PBE+D3(BJ)+SOC gives fluorite ceria (+1% strain applied along the [110] axis) a theoretical band gap E_g of 1.73 eV. As measured, unstrained CeO2 (Fm-3m) has a band gap of 3.19 eV.

DFT (r2SCAN) predicts that 19H-silicon carbide ((10-10) biaxial strain, ε = +0.5%) has a theoretical band gap E_g of 2.28 eV. When unstrained SiC (6H, P63mc) is measured, the band gap is 3.0 eV (300 K).

DFT-PBEsol predicts that lutetium niobate (space group P2/c, no. 13) ((001) biaxial strain, ε = +0.75%) has an E(ε) − E(0) of 0.914 meV per atom and a mean biaxial stress (tension positive) of 2.034 GPa.

LAK predicts that Co4DyFe (space group P-6m2, no. 187) has a spin polarization ratio near the Fermi energy of -80.44 % and a maximum spin magnetic moment on a single atom of 4.287 Bohr magnetons.

DFT-PBEsol predicts that HfCo2PdSi4 (space group Pm) has a density of electronic states g(E) within roughly 0.2 eV on either side of the Fermi level of 0.453 states/eV per atom.

MACE-MPA-0 (machine-learned potential) predicts that copper zinc silicon selenide (space group P-3m1, no. 164) (remark: doubtful: it includes the strain energy of another functional's geometry) has a ΔH_f of -0.06 eV atom⁻¹.

DFT-PBEsol gives O6SnSr2Ti (space group P4/mmm, no. 123) a ΔH_f of -2.76 eV atom⁻¹.

DFT-PBE predicts that CrN2Ti (space group P3m1, no. 156) has a ΔH_f of -0.82 eV atom⁻¹.

PBE+D3 predicts that silica (space group Cc, no. 9) (-1.5% strain applied along the [100] axis) has a CBM effective mass of 0.81 m₀. Measurements on SiO2 (amorphous) find an electron mass of 0.5 m_e (film, tunnelling effective mass, thermally grown thin oxide, Fowler-Nordheim tunnelling).

r2SCAN+D3(BJ) gives zirconium diselenide (space group P-3m1, no. 164) (under 3 GPa pressure) a theoretical band gap E_g of 0.20 eV. When ZrSe2 (P-3m1) at ambient pressure is measured, the band gap is 1.2 eV.

MACE-MPA-0 (machine-learned potential) predicts that La2O6ScY (space group Amm2, no. 38) has a V/N of 15.3 Å^3/atom.

DFT (r2SCAN) predicts that magnesium metagermanate (space group R32, no. 155) ((11-20) biaxial strain, ε = +1.6%) has a CBM effective mass of 0.32 m₀.

SevenNet-0 (machine-learned potential) predicts that Ba3ZrNb2O9 (space group Cmmm) has an incompressibility of 155 GPa.

DFT-PBE gives BaCuSnTe4 (space group I-4, no. 82) a ΔH_f of -0.50 eV atom⁻¹.

DFT-PBEsol gives InGa3O6 (space group R-3) (R-3 order with 50% unlike pairs) a V/N of 10.5 Å^3/atom.

DFT-PBEsol predicts that CsInSe3 (space group P21/c, no. 14) has a V/N of 34.6 Å^3/atom.

DFT-PBE predicts that GaAl3B2As6 (space group Cm) (-0.5% biaxial strain in the (001) plane) has a m_h* (harmonic average over directions) of 0.210 m₀, an E(ε) − E(0) of 0.544 meV per atom and a mean biaxial stress (tension positive) of -0.790 GPa.

MACE-MPA-0 (machine-learned potential) gives 2H delafossite copper gallium oxide a Voigt–Reuss–Hill shear modulus of 50.71 GPa, a modulus of elasticity (Hill average) of 134.7 GPa, an elastic tensor component C11 of 190.6 GPa, an elastic tensor component C12 of 69.21 GPa, an elastic tensor component C13 of 82.60 GPa and an elastic tensor component C33 of 394.7 GPa.

DFT-PBE gives LuCoC2 (space group Amm2) a theoretical band gap E_g of 0.00 eV. When it is measured, the band gap is 0 eV (a metal, no gap).

DFT (LDA) predicts that MnNi3 (space group Pm-3m, no. 221) (remark: doubtful) has a total density of states (TDOS) at E_F of 1.526 states/eV per atom.

hybrid DFT (HSE06) predicts that Ce2O6PbSn (space group R3, no. 146) has a theoretical lowest direct bandgap of 2.587 eV.

SevenNet-0 (machine-learned potential) predicts that HfSnSi2O8 (space group I-4) has a V/N of 10.0 Å^3/atom.

DFT (LDA) gives AlAsGaN (space group Pmm2, no. 25) (remark: doubtful) a density of electronic states g(E) within roughly 0.2 eV on either side of the Fermi level of 0.124 states/eV per atom.

HSE06@PBE predicts that ordered Cd0.5Hg0.5InAlO4 (space group Pm, no. 6) ((001) biaxial strain, ε = -2.4%) has a theoretical band gap E_g of 1.81 eV.